MgPbSnTe3 in #156, +3% uniaxial strain along [0001], other dimensions held by HSE -> computed band gap 0.37 eV
Os2BC in #187 by GGA-PBEsol (remark: doubtful: the average over energy may be far from the value at the Fermi level itself, and can even change the other way) -> density of states within about 0.4 eV of the Fermi level 0.361 states/eV per atom
MoPt3 in #221, +1.5% biaxial strain in the (001) plane, other dimensions held by GGA-PBEsol (remark: doubtful) -> mean Fermi velocity 3.027 10⁵ m/s
Ti3B2O in #12 by HSE12s -> volume 10.6 Å³ per atom
KBe2BO3F2 in #155 by HSE06@PBE -> computed smallest direct gap 8.163 eV [experiment: optical gap 9.7 eV (7 K, lowest)]
ZrSiO4 in I41/amd by GGA-PBEsol -> volume 10.9 Å³ per atom [experiment: volume 10.94 Å³/atom (diffraction)]
Nb2CrMo in P4/mmm by GGA-PBEsol -> volume 15.4 Å³ per atom
Fe3CoAl4 in P4/mmm, at 4 GPa by WC -> net moment 0.22 μB per atom
Fe13Ni in #38, +0.75% biaxial strain in the (100) plane by PET-OMat-S (machine-learned potential) -> volume 10.5 Å³ per atom
cesium uranate in #139, +1.5% biaxial strain in the (001) plane by GGA-PBEsol -> lowest optical phonon at the zone centre (negative if imaginary) 63.18 cm⁻¹, mean electronic relative permittivity 4.111, long-wavelength refractive index (mean over directions) 2.028, birefringence (extraordinary less ordinary index) -0.242
ordered Ge0.5Si2.5N4 in #216 by GFN1-xTB (tight binding) -> hole mass (harmonic mean over directions) 0.848 m_e
Ag2MnSiSe4 in #82 by PET-OMat-S (machine-learned potential) -> energy of formation -0.33 eV per atom